First-principles data

| formula | space group | system | method | remark | result | lab value |
|---|---|---|---|---|---|---|
| La₂AgAu | R3m, rhombohedral | - | LAK | - | DOS within ~0.2 eV of E_F 1.346 states/eV per atom; Fermi-surface average of v_F 1.867 10⁵ m/s | - |
| titanium monosilicide | P4/mmm, tetragonal | - | HSE06 hybrid DFT | doubtful | DOS within ~0.2 eV of E_F 0.358 states/eV per atom | - |
| Ti₃Ga | Pmmn, orthorhombic | - | r2SCAN meta-GGA | - | DOS within ~0.2 eV of E_F 0.762 states/eV per atom | - |
| Zr2Ti2GeSi | P4mm | +1% biaxial strain in the (001) plane | DFT (PBEsol) | - | DOS within ~0.2 eV of E_F 0.880 states/eV per atom; energy difference ΔE with respect to the unstrained lattice 2.981 meV/atom; average in-plane stress (tensile positive) 2.653 GPa | - |
| TaNiSi | P-6m2, hexagonal | - | OFR2 | - | DOS within ~0.2 eV of E_F 0.495 states/eV per atom; Fermi-surface average of v_F 2.631 10⁵ m/s | - |
| Pt2Ag2Zn | I4/mmm | - | LAK | - | DOS within ~0.2 eV of E_F 0.276 states/eV per atom | - |
| Hf₂Zr₃Rh | R-3m, rhombohedral | keeping the Hf₂Ti₃Rh lattice | sX-LDA | - | DOS within ~0.2 eV of E_F 0.837 states/eV per atom | - |
| VNb2 | I4/mmm | on the lattice of VMo2 | BEEF-vdW | - | DOS within ~0.2 eV of E_F 1.431 states/eV per atom; Fermi-surface average of v_F 4.243 10⁵ m/s | - |
| Tl₂PBi | I-42d, tetragonal | keeping the In₂PBi lattice | r2SCAN+SOC | - | DOS within ~0.2 eV of E_F 0.092 states/eV per atom | - |
| Mo₂CuAl₅ | P4/mmm, tetragonal | - | PBEsol+SOC | - | DOS within ~0.2 eV of E_F 0.134 states/eV per atom | - |
| Ti₃VC₃N | Amm2, orthorhombic | - | HSE06 hybrid DFT | - | DOS within ~0.2 eV of E_F 0.281 states/eV per atom | - |
| D03 Fe₃Ge | - | - | HSE06 hybrid DFT | - | DOS within ~0.2 eV of E_F 0.749 states/eV per atom; spin polarization P close to the Fermi level -71.98 %; highest spin magnetic moment among all atomic sites 3.060 Bohr magnetons | Fe3Ge (Pm-3m): ordered moment 2.2 μB (for Fe, magnetization and Mossbauer spectroscopy) |
| Ta₅Al | Cmmm, orthorhombic | - | vdW-DF-cx | - | DOS within ~0.2 eV of E_F 0.923 states/eV per atom | - |
| NbCuSe₂ | P6₃mc, hexagonal | - | r2SCAN meta-GGA | - | DOS within ~0.2 eV of E_F 0.052 states/eV per atom | - |
| Ba₂Sb | Fm-3m, cubic | - | r2SCAN+D3(BJ) | - | DOS within ~0.2 eV of E_F 0.669 states/eV per atom; Fermi-surface average of v_F 3.843 10⁵ m/s; direction-averaged Drude plasma frequency 2.481 eV; (ρλ)_avg over directions 35.42 10⁻¹⁶ Ω m² | - |
| PtCu₅ | P4/mmm, tetragonal | - | BLYP | - | DOS within ~0.2 eV of E_F 0.331 states/eV per atom | - |
| Mn2SiSe4 | Cmmm | - | DFT (PBEsol) | - | DOS within ~0.2 eV of E_F 0.322 states/eV per atom; Voigt–Reuss–Hill shear modulus 33.71 GPa; polycrystalline Young's modulus (Hill) 83.61 GPa; highest spin magnetic moment among all atomic sites 3.907 Bohr magnetons; Poisson's ratio (Hill) 0.240; v_L (polycrystal) 4.260 km/s | - |
| Ge₉C | R3m, rhombohedral | keeping the Si₉C lattice | r2SCAN+rVV10+SOC | - | DOS within ~0.2 eV of E_F 0.055 states/eV per atom | - |
| Ni₂Ga₂Al | P-3m1, trigonal | (0001) in-plane biaxial strain of +0.5% | optB86b-vdW | - | DOS within ~0.2 eV of E_F 0.277 states/eV per atom; energy difference ΔE with respect to the unstrained lattice 0.532 meV/atom; average in-plane stress (tensile positive) 1.460 GPa | - |
| VNbMo₄ | P-3m1, trigonal | - | rev-vdW-DF2 | doubtful | DOS within ~0.2 eV of E_F 0.530 states/eV per atom | - |
| RuNiCuAl₃ | P4mm, tetragonal | - | r2SCAN+rVV10 | - | DOS within ~0.2 eV of E_F 0.367 states/eV per atom; direction-averaged Drude plasma frequency 5.325 eV; bare in-plane plasma frequency ω_p,ab 5.579 eV; intraband plasma frequency ω_p (E ∥ c) 4.777 eV; (ρλ)_avg over directions 10.99 10⁻¹⁶ Ω m²; in-plane ρλ product 9.923 10⁻¹⁶ Ω m² | - |
| NbPd | Pmma, orthorhombic | - | HISS | - | DOS within ~0.2 eV of E_F 0.657 states/eV per atom; Fermi-surface average of v_F 5.053 10⁵ m/s | - |
| Ti₆AlSn | P4/mmm, tetragonal | - | HSE06 hybrid DFT | - | DOS within ~0.2 eV of E_F 0.767 states/eV per atom | - |
| Hf₂GaBi₃ | P-4m2, tetragonal | - | HSE06 hybrid DFT | - | DOS within ~0.2 eV of E_F 0.319 states/eV per atom | - |